{"compound": "Ti2PoO6", "space_group": "C2/c", "method": "r2SCANh", "theoretical band-gap energy [eV]": 3.78}
{"compound": "yttrium dititanate", "space_group": "P2_1, no. 4", "method": "DFT-HSE06", "theoretical band-gap energy [eV]": 4.73}
{"compound": "K2IrVO6", "space_group": "Fm-3m, no. 225", "method": "DFT-r2SCAN", "theoretical band-gap energy [eV]": 0.00}
{"compound": "cubic barium zirconium oxide", "space_group": "Pm-3m, no. 221", "method": "G0W0 with spin-orbit coupling", "theoretical band-gap energy [eV]": 5.13, "lab value": "band gap = 5.0 eV (perovskite, powder, optical spectroscopy)"}
{"compound": "PbZnO2", "space_group": "Cmcm", "method": "DFT-HSE06", "theoretical band-gap energy [eV]": 3.45}
{"compound": "CuAsSe", "space_group": "Pnma, no. 62", "method": "DFT-HSE06", "theoretical band-gap energy [eV]": 0.15}
{"compound": "Co3RhSi8", "space_group": "Pm-3m, no. 221", "method": "DFT-r2SCAN", "theoretical band-gap energy [eV]": 0.00}
{"compound": "CuCdAuSiTe4", "space_group": "P222, no. 16", "method": "HSE06+D3", "theoretical band-gap energy [eV]": 0.40}